Computed values

According to GGA-PBEsol, Ag2FeSnS4 (Fmm2) has a unit-cell parameter a of 7.759 Å, a b lattice parameter of 7.760 Å, a unit-cell parameter c of 11.59 Å, a ρ of 4.936 g cm⁻³ and a mean nearest-neighbour distance of 2.336 Å. In experiments on Ag2FeSnS4 (hocartite, I-42m), the density is 4.77 g/cm³ (calculated for ideal formula, X-ray cell). According to r2SCAN+rVV10, ZrNb3Se8 (R-3m) (-1.2% biaxial strain in the (0001) plane) has a unit-cell parameter a of 7.034 Å, a unit-cell parameter c of 19.38 Å, a ρ of 6.011 g cm⁻³, a mean nearest-neighbour distance of 2.609 Å, a smallest first-neighbour distance of selenium of 2.604 Å and a maximum first-shell Se–neighbour separation r_max of 2.654 Å. At the HSE level, RuIn3 (P42/mnm) (+2% biaxial strain in the (110) plane) shows a unit-cell parameter a of 7.036 Å, a unit-cell parameter c of 7.411 Å, a ρ of 8.071 g cm⁻³, a mean nearest-neighbour distance of 2.685 Å, a smallest first-neighbour distance of ruthenium of 2.626 Å and a maximum first-shell Ru–neighbour separation r_max of 3.147 Å. In the lab, unstrained RuIn3 (P42/mnm) shows a = 6.995, c = 7.236 Å (powder X-ray diffraction). At the r²SCAN level, CaTiP2O8 (C2/m) (biaxial ε_∥ = +2.4%, (100) plane) shows a unit-cell parameter a of 7.871 Å, a b lattice parameter of 5.355 Å, a unit-cell parameter c of 7.174 Å, a ρ of 3.052 g cm⁻³, a mean nearest-neighbour distance of 1.629 Å and a smallest first-neighbour distance of phosphorus of 1.501 Å. According to GGA-PBEsol, Mn2FeCo4Ni5 (Pmm2) (biaxial ε_∥ = +3%, (001) plane) has a unit-cell parameter a of 3.592 Å, a b lattice parameter of 3.618 Å, a unit-cell parameter c of 9.978 Å, a ρ of 8.901 g cm⁻³, a mean nearest-neighbour distance of 2.437 Å and a smallest first-neighbour distance of nickel of 2.433 Å. At the HSE level, KMgBiBr6 (P312) (at p = 3 GPa) shows a unit-cell parameter a of 7.044 Å, a unit-cell parameter c of 6.503 Å, a ρ of 4.467 g cm⁻³, a mean nearest-neighbour distance of 2.707 Å and an average Br-site bond length (3 nearest neighbors) of 2.855 Å. According to r²SCAN, Ti3Ir2NiGa2Si (Amm2) has a unit-cell parameter a of 2.979 Å, a b lattice parameter of 12.19 Å, a unit-cell parameter c of 7.078 Å, a ρ of 9.743 g cm⁻³ and a mean nearest-neighbour distance of 2.510 Å. According to r²SCAN, In3Ga3PSb5 (Pm) has a unit-cell parameter a of 7.634 Å, a b lattice parameter of 4.409 Å, a unit-cell parameter c of 10.81 Å, a ρ of 5.445 g cm⁻³, a mean nearest-neighbour distance of 2.627 Å and a β angle of the conventional unit cell of 90.08 degrees. At the GGA-PBEsol level, PrCuO3 (R-3c) shows a unit-cell parameter a of 5.485 Å, a unit-cell parameter c of 12.73 Å, a ρ of 7.585 g cm⁻³, a mean nearest-neighbour distance of 2.025 Å, a smallest first-neighbour distance of praseodymium of 2.228 Å and a maximum first-shell Pr–neighbour separation r_max of 2.228 Å. According to r²SCAN, WB4 (Immm) has a unit-cell parameter a of 2.976 Å, a b lattice parameter of 4.972 Å, a unit-cell parameter c of 5.771 Å, a ρ of 8.832 g cm⁻³, a mean nearest-neighbour distance of 1.873 Å and a smallest first-neighbour distance of boron of 1.790 Å. In experiments on WB4 (P63/mmc), the density is 10.158 g/cm³. According to HSE, Fr3KBr4 (Cmmm) (-3% uniaxial strain along [010]) has a unit-cell parameter a of 10.40 Å, a b lattice parameter of 14.17 Å, a unit-cell parameter c of 5.182 Å, a ρ of 4.468 g cm⁻³, a mean nearest-neighbour distance of 3.502 Å and a smallest first-neighbour distance of potassium of 3.375 Å. According to HSE, Zn2SnGeN4 (Pmn21) (+2.25% biaxial strain in the (010) plane) has a unit-cell parameter a of 6.630 Å, a b lattice parameter of 5.633 Å, a unit-cell parameter c of 5.453 Å, a ρ of 6.168 g cm⁻³, a mean nearest-neighbour distance of 1.943 Å and a smallest first-neighbour distance of zinc of 2.044 Å.